Calculated properties

crystal  symmetry  system  measured  method  remark  result
tetragonal Hf2MoIn  P4/mmm  under an applied pressure of 6 GPa  -  r2SCAN  -  DOS within ~0.2 eV of EF 0.496 states/eV per atom; mean Fermi speed 4.586 10⁵ m/s
monoclinic Ni3Sn4  C2/m  +3.6% shear deformation between [010] and [100]  -  GAM  -  DOS within ~0.2 eV of EF 0.432 states/eV per atom; E_strained − E_unstrained 2.979 meV per atom; shearing stress 1.428 GPa
monoclinic CoGeSTe  Cm  -  -  HSE06  -  DOS within ~0.2 eV of EF 0.337 states/eV per atom
Pb5Si2C  Cmm2  -  -  rSCAN  -  DOS within ~0.2 eV of EF 0.432 states/eV per atom
orthorhombic V4WRu  Cmmm  (001) plane strained biaxially by -1%  -  r2SCAN  -  DOS within ~0.2 eV of EF 0.476 states/eV per atom; E_strained − E_unstrained 3.349 meV per atom; average of the two in-plane principal stresses (tension taken as positive) -4.094 GPa
trigonal Ge2SSe2Te  P3m1  -  -  BEEF-vdW  -  DOS within ~0.2 eV of EF 0.453 states/eV per atom
Ga2Al2N3P  P3m1  +1.6% biaxial strain in the (0001) plane  -  PBEsol  -  DOS within ~0.2 eV of EF 0.046 states/eV per atom; E_strained − E_unstrained 6.039 meV per atom; average of the two in-plane principal stresses (tension taken as positive) 4.601 GPa
WPt5  P-62m  at 1.5 GPa  -  HSE12s  -  DOS within ~0.2 eV of EF 0.812 states/eV per atom
trigonal W4V2CN  P-3m1  -  -  r2SCAN  -  DOS within ~0.2 eV of EF 0.760 states/eV per atom
tetragonal Ag2ZnPbTe4  I-4  -  -  r²SCAN+SOC  -  DOS within ~0.2 eV of EF 0.137 states/eV per atom
tetragonal Pt2IrCu3  P4/mmm  -  -  LDA  -  DOS within ~0.2 eV of EF 1.222 states/eV per atom
rhombohedral cobalt  R-3m  -  Co (phase not stated): ordered moment = 1.71 μB (for Co, spin moment, 3d plus 4s, neutron diffraction)  MS0  -  DOS within ~0.2 eV of EF 0.721 states/eV per atom; mean Fermi speed 3.645 10⁵ m/s; spin polarisation of the electronic states near the Fermi level -58.03 %; largest atomic spin magnetic moment 1.823 μB
tetragonal AuCu3Zn4  P4/mmm  +4.5% shear deformation between [100] and [001]  -  PBEsol  -  DOS within ~0.2 eV of EF 0.256 states/eV per atom; E_strained − E_unstrained 7.505 meV per atom; shearing stress 3.873 GPa
Mg2Sc2Rh3  R-3m  -  -  rSCAN  -  DOS within ~0.2 eV of EF 0.422 states/eV per atom
rhombohedral Pd3WSe5  R3  -  -  optB88-vdW  -  DOS within ~0.2 eV of EF 0.483 states/eV per atom
orthorhombic Ta2PtPd  Cmmm  -  -  r2SCAN  -  DOS within ~0.2 eV of EF 0.612 states/eV per atom; mean Fermi speed 5.643 10⁵ m/s
orthorhombic Hf2Mo  Cmcm  +2% axial strain in the [010] direction  -  r2SCAN  -  DOS within ~0.2 eV of EF 1.113 states/eV per atom
monoclinic Cu2ZnSnSeTe3  Cm  (001) plane strained biaxially by +1%  -  r²SCAN+SOC  -  DOS within ~0.2 eV of EF 0.049 states/eV per atom
cubic Ni3PdIn4  Im-3m  -  -  r²SCAN+rVV10  doubtful  DOS within ~0.2 eV of EF 0.385 states/eV per atom
monoclinic RaN2  C2/c  -  -  r²SCAN+SOC  -  DOS within ~0.2 eV of EF 0.532 states/eV per atom
V3S2  I4/mmm  at 1.5 GPa  -  HSE12s  -  DOS within ~0.2 eV of EF 0.589 states/eV per atom
trigonal Co2AlGe2  P-3m1  (0001) plane strained biaxially by -2%  -  WC  -  DOS within ~0.2 eV of EF 0.355 states/eV per atom
orthorhombic Mn2FeCo  Pmm2  under an applied pressure of 4 GPa  -  PBEsol  -  DOS within ~0.2 eV of EF 1.090 states/eV per atom; mean Fermi speed 2.862 10⁵ m/s
rocksalt scandium nitride  -  (110) plane strained biaxially by +1.5%  -  optB88-vdW  -  DOS within ~0.2 eV of EF 0.018 states/eV per atom; E_strained − E_unstrained 7.287 meV per atom; average of the two in-plane principal stresses (tension taken as positive) 6.672 GPa
cubic Mo6ZnSi  Pm-3  -  -  PBEsol  -  DOS within ~0.2 eV of EF 0.430 states/eV per atom; Hill-averaged shear modulus GH 133.2 GPa; Young's modulus (Voigt–Reuss–Hill average) 340.7 GPa; second-order elastic constant C11 480.2 GPa; second-order elastic constant C12 144.5 GPa; second-order elastic constant C44 114.1 GPa
cubic Y2Rh6BC  Fm-3m  -  -  HSE06  -  DOS within ~0.2 eV of EF 0.384 states/eV per atom
tetragonal BaIr2As2  I4/mmm  -  -  HISS  -  DOS within ~0.2 eV of EF 0.424 states/eV per atom
tetrataenite (NiFe)  -  -  NiFe (alloy, Fm-3m): ordered moment = 2.6 μB (for Fe, neutron diffuse scattering)  HSE06  doubtful: it relaxed to a cell whose proportions differ from the given one's by over 8%  DOS within ~0.2 eV of EF 0.270 states/eV per atom; spin polarisation of the electronic states near the Fermi level -20.79 %; largest atomic spin magnetic moment 3.420 μB
fluorite-type PtGa2  Fm-3m  -1% axial strain in the [001] direction  -  rVV10  -  DOS within ~0.2 eV of EF 0.467 states/eV per atom; mean Fermi speed 8.731 10⁵ m/s; E_strained − E_unstrained 0.192 meV per atom; uniaxial stress σ (positive in tension) -0.326 GPa
tetragonal LaZnAl3  I-4m2  -  -  PBEsol  -  DOS within ~0.2 eV of EF 0.295 states/eV per atom; Hill-averaged shear modulus GH 36.32 GPa; Young's modulus (Voigt–Reuss–Hill average) 93.87 GPa; second-order elastic constant C11 122.2 GPa; second-order elastic constant C12 35.50 GPa; second-order elastic constant C13 58.91 GPa
orthorhombic Sc3S  Cmcm  -  -  r2SCAN  -  DOS within ~0.2 eV of EF 0.879 states/eV per atom; Hill-averaged shear modulus GH 46.28 GPa; Young's modulus (Voigt–Reuss–Hill average) 115.2 GPa; ν_VRH 0.244; longitudinal sound speed in the polycrystalline material 6.295 km s⁻¹; vt (polycrystal) 3.663 km s⁻¹
tetragonal ZrZn2Ge  P4/mmm  -  -  r²SCAN+SOC  -  DOS within ~0.2 eV of EF 0.287 states/eV per atom; mean Fermi speed 7.881 10⁵ m/s